Computed values

PET-MAD-S 1.6 (machine-learned potential) gives AuInSSe in R3m, rhombohedral (P = 2 GPa) a V/N of 20.6 A^3/atom.

r²SCAN gives the Co-Al compound Co3Al5 in Pm, monoclinic (under biaxial strain of +2% in the (001) plane) a density of states N(E) averaged over approximately EF ± 0.2 eV of 0.647 states/eV per atom.

PET-MAD-S 1.6 (machine-learned potential) predicts that Y5Sb3 in P63/mcm (+2% uniaxial strain along [1-100]) has a strain energy of 3.647 meV per atom and a uniaxial stress (tension positive) of 2.125 GPa.

r²SCAN gives the gallium phosphide GaP in P-6m2, hexagonal (remark: doubtful: it includes the strain energy of another functional's geometry) a formation energy of 0.15 eV per atom. As measured, GaP (cubic, F-43m) has a formation enthalpy of -102 kJ/mol.

GGA-PBEsol predicts that CSi2 in Cm, monoclinic has an average nearest-neighbor distance at the 4-coordinate C site of 1.899 Å.

HSE06 gives an isolated sheet of BiSbS3 (remark: doubtful) an EA of 4.99 eV.

GGA-PBEsol gives BAlP2 in P-4m2, tetragonal a V/N of 15.7 A^3/atom.

rSCAN gives the strontium aluminum titanium oxide SrAl2TiO6 in P4/mmm, tetragonal an electron effective mass of 0.98 m_0.

SCAN predicts that ordered In0.5Ga0.25Al0.25As in Pmm2, orthorhombic (under biaxial strain of -1.6% in the (100) plane) has a theoretical lowest direct bandgap of 0.602 eV.

GGA-PBE predicts that ordered In0.25Sc0.25Al0.5N in P3m1, trigonal has a c13 of 101.3 GPa, a c33 of 262.0 GPa and a c44 of 53.55 GPa.

r²SCAN gives SnWO5 in Cc (remark: doubtful) an electron effective mass of 1.41 m_0.

GGA-PBEsol predicts that ordered AlP0.5Sb0.5 in P3m1, trigonal (-1% uniaxial deformation along [11-20]) has a strain energy of 0.761 meV per atom and a uniaxial stress (tension positive) of -0.971 GPa.

GGA-PBE predicts that LiCo3C in Pm-3m (no spin) has a V/N of 10.3 A^3/atom.

vdW-DF-C09 predicts that the lutetium lanthanum telluride LuLaTe6 in Amm2, orthorhombic has a density of states N(E) averaged over approximately EF ± 0.2 eV of 0.252 states/eV per atom.

GGA-PBEsol predicts that the copper mercury sulfide CuHg3S4 in Pmm2, orthorhombic (under biaxial strain of +2% in the (010) plane) has a density of states N(E) averaged over approximately EF ± 0.2 eV of 0.420 states/eV per atom, a strain energy of 4.900 meV per atom and an average in-plane stress (σxx + σyy)/2 (tensile > 0) of 1.751 GPa.

GGA-PBE gives Ba2OBr2 in Cmmm, orthorhombic an electron effective mass of 0.62 m_0.

PBE+D3 gives GaAlNAs in P3m1, trigonal (under biaxial strain of -1% in the (0001) plane) a theoretical band gap of 0.00 eV.

r²SCAN gives L12 AuCu3 a V/N of 13.1 A^3/atom. When it is measured, the volume is 13.08 Å³/atom (diffraction).

AM05 gives the molybdenum vanadium nitride MoVN2 in P-6m2, hexagonal (using the MoNbN2 cell parameters) a density of states N(E) averaged over approximately EF ± 0.2 eV of 0.470 states/eV per atom and an average Fermi velocity of 3.235 10⁵ m/s.

GGA-PBEsol gives the indium gallium aluminum nitride InGaAlN3 in P3m1, trigonal (+3.6% uniaxial deformation along [0001]) a strain energy of 14.31 meV per atom and a uniaxial stress (tension positive) of 10.57 GPa.

LDA predicts that ScAlSiO in R-3m, rhombohedral has a V/N of 15.2 A^3/atom.

MACE-MPA-0 (machine-learned potential) gives the aluminum zirconium oxide Al2ZrO5 in Cmcm, orthorhombic (+2.25% shear deformation between [100] and [001]) a strain energy of 1.861 meV per atom and a shearing stress (τ) of 2.289 GPa.

GGA-PBE predicts that trigonal Mg3Bi2 (remark: doubtful) has a Hill shear modulus of 13.10 GPa, a modulus of elasticity (Hill average) of 35.12 GPa, a c11 of 59.72 GPa, a c12 of 32.59 GPa, a c13 of 19.85 GPa and a c33 of 67.73 GPa. As measured, it has a shear modulus of 13.4 GPa (resonant ultrasound spectroscopy) and a Young's modulus of 36 GPa (by resonant ultrasound spectroscopy).

GGA-PBE gives the copper sulfide CuS in P42/mmc, tetragonal a density of states N(E) averaged over approximately EF ± 0.2 eV of 0.399 states/eV per atom and an average Fermi velocity of 6.119 10⁵ m/s.

AM05 predicts that B2 MgTl (under biaxial strain of +1.5% in the (001) plane) has a lowest optical-branch frequency at the BZ center (negative for an imaginary mode) of 145.4 cm⁻¹.

GGA-PBE gives rutile TiO2 in P42/mnm, tetragonal (remark: doubtful: it includes the strain energy of another functional's geometry) a formation energy of -3.01 eV per atom. Experiment gives it a formation enthalpy of -225.7 kcal/mol (rutile).

PBE+D3(BJ) gives an isolated sheet of BiSbSe2Te (uniaxial Δa/a0 = +4%, with a the shortest lattice vector) a strain energy of 7.723 meV per atom and a uniaxial stress as force per unit width (positive for tension) of 2.106 N/m.

r²SCAN gives a sheet of Sc4Se3Te3 (remark: doubtful) an electron effective mass of 0.55 m_0.

GGA-PBEsol gives the tantalum germanide TaGe in F-43m, cubic a V/N of 24.6 A^3/atom.

rigid-ion Morse (force field) predicts that the magnesium copper titanium oxide MgCu2TiO4 in P-6m2, hexagonal (remark: without LO-TO splitting) has an ω_max(Γ) of 844 cm⁻¹.

GGA-PBE gives ordered Ba0.5Sr0.5NbO3 in P4/mmm, tetragonal a V/N of 13.7 A^3/atom.

GGA-PBE predicts that D019 V3Sn in P63/mmc, hexagonal (remark: doubtful: it includes the strain energy of another functional's geometry) has a formation energy of -0.02 eV per atom. Experiment gives V3Sn (cubic, Pm-3n) a formation enthalpy of -66.9 kJ/mol (298 K).